Crystal & Space group & Case & Theory & Remark & Result & experiment \\
\hline
alamosite (lead(II) metasilicate) & - & - & GGA-PBE & - & lattice constant a 11.415 Å; lattice constant b 7.184 Å; lattice constant c 13.239 Å; cell angle β 119.53 degrees & a = 11.195, b = 7.037 Å (single crystal, single-crystal X-ray diffraction, on the paper's own axes) \\
thallium arsenic selenide (Tl$_3$AsSe$_3$) & R3m, #160 & - & B3LYP & it relaxed far from the starting structure & computed least direct gap 2.55 eV & band gap 1.3 eV \\
RbAg$_2$SbS$_4$ & P3$_2$21, #154 & - & BLYP & it relaxed far from the starting structure & formation energy -0.4 eV per atom & - \\
SrCd$_2$Sb$_2$ & P$\bar{3}$m1, #164 & at the r2SCAN+rVV10 geometry & B3LYP & - & computed band gap 0.9 eV & - \\